DFT results

B2 Mg1 N4 Si1 (I-42m, #121) was studied in r2SCAN, where its theoretical density equals 3.351 g/cc, its mean distance to the closest neighbouring atom equals 1.699 Å, its cell parameter a equals 4.001 Å, its unit cell dimension c equals 8.050 Å and its ⟨d⟩ from the B site to its 4 NNs equals 1.655 Å.

Within PET-OMat-S (machine-learned potential), Pd2 Sc3 Zn1 (P4/mmm, #123) is found to have a formation enthalpy of -0.7 eV per atom.

Ir1 Rh1 V1 (P6₃/mmc, #194) was studied in mBEEF, where its formation enthalpy equals -0.5 eV per atom.

Within HSE06, Ge3 Si5 (I-42m, #121) is found to have a cell parameter a of 5.522 Å, a unit cell dimension c of 11.04 Å, a theoretical density of 3.533 g/cc, a mean distance to the closest neighbouring atom of 2.376 Å and a Ge–neighbour distance averaged over the 4 closest atoms of 2.402 Å.

As1 Li1 Sn1 (R-3m, #166) ((10-10) plane strained biaxially by -1%) was studied in PBEsol, where its E_strain equals 1.102 meV atom⁻¹ and its mean in-plane stress σ_∥ (positive = tensile) equals -0.830 GPa.

Within HSE06, rhombohedral BiFeO₃ (-1.5% axial strain along [0001] at fixed cross-section) is found to have a lowest zone-centre optic mode frequency (negative when imaginary) of 79.72 1/cm.

CaIrO3-type MgGeO₃ (+2.25% axial strain along [010] at fixed cross-section) was studied in r2SCAN50, where its theoretical smallest direct gap equals 8.146 eV. Experiment gives unstrained MgGeO3 (Pbca) an optical gap of 5.68 eV (polycrystal, 295 K, diffuse reflectance).

Hg4 S5 Zn1 (R3m, #160) was studied in HSE06, where its theoretical band gap equals 0.7 eV.

Within MACE-MPA-0 (machine-learned potential), C2 Hf1 N2 Nb3 (P3m1, #156) is found to have a formation enthalpy of -0.7 eV per atom.

Cr1 Cu4 In1 (F-43m, #216) was studied in GAM, where its net magnetization equals 0.7 Bohr magnetons per atom.

Pt1 S2 (R-3m, #166) ((0001) plane strained biaxially by -3.6%) was studied in r2SCAN+D3(BJ), where its theoretical smallest direct gap equals 1.412 eV.

Cu1 F2 O2 Sr2 (I4/mmm, #139) was studied in r2SCAN, where its volume equals 14 A^3/atom.